DFT results

Formula  Symmetry  System  Theory  Remark  Calculated band gap [eV]  experiment
AlGa<sub>2</sub>Sb<sub>3</sub>  Imm2, no. 44  -  GW (G0W0 from PBEsol)  -  0.8  -
ordered GaTe<sub>0.5</sub>Se<sub>0.5</sub>  R3m, no. 160  -3.6% biaxial strain in the (0001) plane  GW (G0W0 from PBEsol)  -  1.4  GaTe0.5Se0.5 (alloy, monoclinic, C2/m): band gap = 1.8 eV (nanostructure, photoluminescence)
Pb2Ru2N3F3  Fmm2  -  GGA-PBE  -  0.0  -
InAlO3  P63/mmc  -  GGA-PBEsol  -  2.3  -
TaWMoRu  F-43m  -  AM05  -  0.0  -
Mo<sub>2</sub>SeTe<sub>7</sub>W<sub>2</sub>  Pm, no. 6  -1.5% uniaxial strain along [010], other dimensions held  HSE06@PBE  -  1.1  -
tetragonal YNbO4  I41/a  -  LDA+U  -  3.8  YNbO4 (monoclinic fergusonite, C2/c): band gap = 4.55 eV (powder, UV-vis diffuse reflectance)
O<sub>6</sub>PbSc<sub>2</sub>Ti  R32, no. 155  at 6 GPa  r²SCAN+rVV10  -  1.5  -
Al<sub>2</sub>As<sub>5</sub>Ga<sub>2</sub>In  I-4m2, no. 119  +3% biaxial strain in the (001) plane  revPBE  doubtful: the gap is so narrow that the bands may be crossed or inverted  0.1  -
Cu2O  Pn-3m  -  LAK  -  0.9  band gap = 2.17 eV (yellow series)
zinc-blende PbSe  -  -  HSE06  -  1.1  PbSe (Fm-3m): band gap = 0.26 eV (295 K, optical absorption edge)
zinc-blende GaN  F-43m  -  B3PW91  -  3.0  band gap = 3.23 eV (zincblende, direct, modulated photoreflectance)
ordered In<sub>0.25</sub>Al<sub>0.75</sub>N  Cm, no. 8  -  HSE03  -  3.3  -
MgAgC2  P-6m2  at 6 GPa  MS2  -  0.0  -
La<sub>2</sub>SSe<sub>2</sub>  P-6m2, no. 187  -  GGA-PBE  -  1.3  -
In4AlPSb4  P4mm  at 8 GPa  WC  -  0.0  -
Li<sub>2</sub>PdPtZn<sub>4</sub>  R-3m, no. 166  -3% uniaxial strain along [11-20], other dimensions held  GGA-PBEsol  -  0.0  -
NiPtSi<sub>2</sub>Ti<sub>2</sub>  Pmn2<sub>1</sub>, no. 31  -  SCAN  -  0.0  -
ordered Zr<sub>0.5</sub>Ti<sub>0.5</sub>O<sub>2</sub>  P-4m2, no. 115  -  GGA-PBE  -  2.4  Zr0.5Ti0.5O2 (alloy, Pbcn): band gap = 3.65 eV (diffuse reflectance at room temperature)
Ge2OF2  C2/m  -  rev-vdW-DF2  -  3.3  -
HfGe2Si3N8  C2  -  PBE0@PBE  -  4.2  -
NbSSe  R3m  -  rev-vdW-DF2  -  0.0  -
La2MnTi3O10  I-4m2  -  GGA-PBEsol  -  0.4  -
ordered W<sub>0.5</sub>Mo<sub>0.5</sub>S<sub>2</sub>  P-6m2, no. 187  -  PBE+D3(BJ)  -  0.8  W0.5Mo0.5S2 (alloy, P63/mmc): band gap = 1.4 eV (photoluminescence at ambient conditions)